Calculations on AlZn₂Y₃ (#123) with GAM yield a mean atomic volume of 23.1 Å^3/atom.
Calculations on PdRuSi₂ (#26) with PET-OMat-S (machine-learned potential) yield a mean atomic volume of 14.2 Å^3/atom.
With r²SCAN+D3(BJ)-ATM, we obtain for MgZnHgO3 (P2/m) a mean atomic volume of 11.8 Å^3/atom.
With PET-OMat-S (machine-learned potential), we obtain for HgCuAgGeTe₄ (#82) a mean atomic volume of 31.3 Å^3/atom.
Calculations on ε-SnCu₃ (#59) with DFT-PBEsol yield a mean atomic volume of 13.8 Å^3/atom. When SnCu3 (Pmmn) is measured, the volume is 14.05 Å³/atom (diffraction).
Calculations on Ga₄NiMn₃Lu₂ (#21) with DFT-HSE06 (remark: not the ground state; doubtful) yield a mean atomic volume of 18.2 Å^3/atom.
Calculations on Ga7AlN5As3 (P3m1) (-3% biaxial strain in the (0001) plane) with DFT-HSE06 yield a mean atomic volume of 14.4 Å^3/atom.
With DFT-r2SCAN, we obtain for MnPtCaSi₂ (#119) a mean atomic volume of 17.2 Å^3/atom.
With DFT-r2SCAN, we obtain for ordered ZnS₀.₄Se₀.₆ (#44) (-2.4% axial strain in the [010] direction) a mean atomic volume of 21.2 Å^3/atom.
With SevenNet-0+D3(BJ) (machine-learned potential), we obtain for wolframite indium orthoniobate a mean atomic volume of 12.4 Å^3/atom. When InNbO4 (P2/c) is measured, the volume is 11.96 Å³/atom (diffraction).
With r²SCAN-L, we obtain for Sr2Ru4Si3Ge (Amm2) (at 10 GPa) a mean atomic volume of 17.0 Å^3/atom.
With DFT-PBEsol, we obtain for La3SbBi2 (Immm) a mean atomic volume of 34.7 Å^3/atom.
Calculations on BeMg₃SeTe₃ (#25) with DFT-HSE06 yield a mean atomic volume of 28.8 Å^3/atom.
Calculations on Ga₂ScLa (#123) (+0.5% axial strain in the [001] direction) with optB88-vdW yield a mean atomic volume of 22.8 Å^3/atom.
With DFT-r2SCAN, we obtain for Al₄N₃P (#215) (under an applied pressure of 4 GPa) a mean atomic volume of 12.3 Å^3/atom.
Calculations on copper(II) oxide (#216) (-1.2% axial strain in the [110] direction) with HISS (remark: doubtful: the cells may differ in a second way, such as a distortion that only some of them made, so their differences needn't come from the stated change) yield a mean atomic volume of 11.7 Å^3/atom. As measured, unstrained CuO (C2/c) has a volume of 10.13 Å³/atom (diffraction).
With DFT-HSE06, we obtain for Ti₃Si (#63) a mean atomic volume of 15.3 Å^3/atom.
With DFT-r2SCAN, we obtain for V₂InLuO₈ (#82) a mean atomic volume of 11.1 Å^3/atom.
With HISS, we obtain for Lu2ZrIn (P4/mmm) a mean atomic volume of 25.9 Å^3/atom.
With DFT-r2SCAN, we obtain for In₂CuCa (#63) (under an applied pressure of 2 GPa) a mean atomic volume of 21.4 Å^3/atom. Experiment gives In2CuCa (Cmcm) at ambient pressure a volume of 22.09 Å³/atom (diffraction).
With rVV10, we obtain for ordered PbS₀.₇₅Se₀.₂₅Te (#156) a mean atomic volume of 30.6 Å^3/atom.
Calculations on Ga₂Ca₃As₄ (#15) with DFT-HSE06 yield a mean atomic volume of 24.4 Å^3/atom.
With MACE-MPA-0+D3(BJ) (machine-learned potential), we obtain for Ba2CuAgCd2S5 (Cm) (+1.5% biaxial strain in the (001) plane) a mean atomic volume of 23.6 Å^3/atom.
With HISS, we obtain for CuNi₄Y (#216) a mean atomic volume of 13.1 Å^3/atom.
Calculations on ordered In₀.₂₅Al₀.₇₅N (#25) with DFT-r2SCAN yield a mean atomic volume of 11.5 Å^3/atom.
Calculations on Sn₅Mg (#189) (+2.25% axial strain in the [0001] direction) with PET-MAD-S 1.6 (machine-learned potential) yield a mean atomic volume of 26.2 Å^3/atom.
With r²SCAN+D3(BJ), we obtain for SiN₂ (#205) (+0.5% axial strain in the [110] direction) a mean atomic volume of 7.3 Å^3/atom.
Calculations on Mg2SiO4 (Cmc21) (at 20 GPa) with DFT-PBEsol yield a mean atomic volume of 8.0 Å^3/atom. In experiments on Mg2SiO4 (Pnma) at ambient pressure, the volume is 10.37 Å³/atom (295 K, diffraction).
With DFT-PBEsol, we obtain for Cs2BaCl2Br2 (I4/mmm) a mean atomic volume of 44.6 Å^3/atom.
Calculations on ordered Mg₀.₂₅Cd₀.₇₅Te₀.₅S₀.₅ (#42) with AM05 yield a mean atomic volume of 29.4 Å^3/atom.
Calculations on SnHgCl₆ (#148) with B1WC yield a mean atomic volume of 24.8 Å^3/atom.
With DFT-HSE06, we obtain for VNbC (#122) a mean atomic volume of 12.4 Å^3/atom.